First-principles data

At the r2SCANh level, 1T-NiTe2 in P-3m1 shows a Debye temperature of 213 K.
According to HSEsol, NbF5 (niobium fluoride) in C2/m (remark: it relaxed far from the starting structure) has a computed band gap of 7.2 eV.
At the vdW-DF2 level, Pd2TiIn in Fm-3m shows a spin moment of Ti of 0.00 μB.
At the G0W0 from r2SCAN+U level, calcite-type VBO3 in R-3c (on the r2SCAN+U structure) shows a computed least direct gap of 2.46 eV.
At the vdW-DF-cx level, α-MoMnO4 in C2/m (remark: in its own antiferromagnetic order) shows a magnetic moment of 0.0 μB/atom.
According to PBE, Reuss's bound, as under hydrostatic pressure, siderite (FeCO3) in R-3c has a bulk modulus of 103 GPa. Experimentally, FeCO3 (R-3c) has a bulk modulus of 123.7 GPa (siderite, adiabatic).
At the DD-RSH-CAM level, spinel CdTm2S4 (with r2SCAN cell and atomic positions) (remark: 4f levels left out) shows a computed least direct gap of 2.69 eV. Experiment gives it a band gap of 2.4 eV (spinel).
According to vdW-DF-cx, gamma-Ge3N4 in Fd-3m has a formation energy of -0.1 eV/atom. As measured, Ge3N4 (phase not stated) has a formation enthalpy of -68.2 kJ/mol (298 K).
According to PBE0, AlTa4C3 MAX phase has a lattice constant a of 3.081 Å and a lattice constant c of 24.552 Å. In the lab, AlTa4C3 (P63/mmc) shows a = 3.09, c = 23.7 Å (β).
At the r2SCAN+rVV10 level, Zn2MoO4(SeO3) in P21 shows a formation energy of -1.6 eV/atom.
According to r2SCAN+D3, CdO in Fm-3m has a TO phonon at Γ of 274 cm⁻¹. As measured, CdO (Fm-3m) has a zone-centre TO phonon of 270 cm⁻¹ (cubic).
At the OFR2 level, zinc-blende CdTe shows a volume of 34 Å³/atom. Experimentally, it has a volume of 34.01 Å³/atom (diffraction).